Crystal; Space group; Case; Theory; Remark; Mean atomic volume [Å^3/atom]; measured
MnNi3S4; P-43m; -1.5% biaxial strain in the (110) plane; PET-OMat-S (machine-learned potential); -; 16.9; -
BaSi2; P4332; -2.4% biaxial strain in the (001) plane; PBEsol+D3(BJ)-ATM+SOC; -; 23.2; unstrained BaSi2 (P-3m1): volume = 25.20 Å³/atom (diffraction)
ordered AlGe₀.₅Si₀.₅; No. 8; -; PET-MAD-S 1.6 (machine-learned potential); -; 17.3; -
Y₂BiO₂; No. 139; -; DFT-r2SCAN; -; 20.2; -
Mo₂Sn₃Sb; No. 42; -; BEEF-vdW; -; 21.3; -
Be4S3O; P-43m; -; DFT-r2SCAN; -; 12.2; -
ordered AlAs₀.₅Sb₀.₅; No. 160; -0.5% uniaxial strain parallel to [112̄0]; DFT-r2SCAN; -; 26.1; -
BaPb₅Sr₂Ta₄O₁₈; No. 174; -; DFT-PBEsol; -; 15.9; -
Ti3VC4; Pm-3m; -; DFT-PBEsol; -; 9.6; -
NbNi₂In; No. 123; -; SCAN; -; 15.0; -
SrPtGe₃; No. 42; -; DFT-r2SCAN; -; 20.6; -
Cs₂AgBiCl₆ double perovskite; -; -; DFT-r2SCAN; -; 31.5; volume = 31.43 Å³/atom (293 K, diffraction)
ScRhCuZn; F-43m; -; OFR2; -; 14.6; -
NbS; No. 63; -; rev-vdW-DF2; -; 15.5; NbS (P-6m2): volume = 15.55 Å³/atom (diffraction)
AlGa₃N₂As₂; No. 156; -; DFT-r2SCAN; -; 16.7; -
RbLi2As; Fm-3m; -; DFT-r2SCAN; -; 21.6; -
YPdIn; No. 189; -; DFT-r2SCAN; -; 21.8; -
Mg₂Pb₃S₅; No. 166; +2% uniaxial strain parallel to [11̄00]; MACE-MPA-0 (machine-learned potential); -; 23.4; -
Al₃Cu₂; No. 139; 4 GPa; r2SCAN+rVV10; -; 13.4; -
Rb₂TeO₄; No. 139; -; DFT-r2SCAN; -; 16.1; -
HfTiMnRh; No. 99; -; DFT-HSE06; -; 15.0; -
In2Ga2N3As; Pmm2; -; HSE03; -; 15.9; -
NiAlIn; No. 216; -; BLYP; -; 18.6; -
Mg₂NbRh₄In; No. 123; -; DFT-PBEsol; -; 15.2; -
argyrodite Li₆PO₅Cl; -; -; DFT-r2SCAN; -; 10.6; -
VRu₅; No. 65; -; DFT-r2SCAN; -; 13.5; -
Ba₂Sc₂O₅; No. 12; -; DFT-r2SCAN; -; 16.5; -
In₄Co₄BiSb₃; No. 215; -; r2SCAN-L; -; 20.1; -
ZrAgZn4; F-43m; -; DFT-PBEsol; -; 15.5; -
RbNaO; No. 166; -; AM05; doubtful: it relaxed to a cell whose proportions differ from the given one's by over 8%; 23.8; -
TiAlC2; P4/mmm; -; DFT (LDA); -; 9.6; -
ordered Cd₀.₂₅Zn₀.₇₅Te; No. 160; +4.5% uniaxial strain parallel to [112̄0]; DFT-PBEsol; -; 29.9; -